DFT results

Experimentally, ZnSiN2 (Pna21) has a = 5.246, b = 6.28, c = 5.022 Å (powder XRD, on the paper's own axes).
Task: estimate the DFT (PBE) result for orthorhombic ZnSiN2 in Pna21, #33.
Answer: lattice constant a 5.283 Å, lattice constant b 6.310 Å, lattice constant c 5.072 Å, density 4.772 g/cm³, mean distance to the nearest neighbour 1.828 Å and shortest distance from Si to its first shell of neighbours 1.748 Å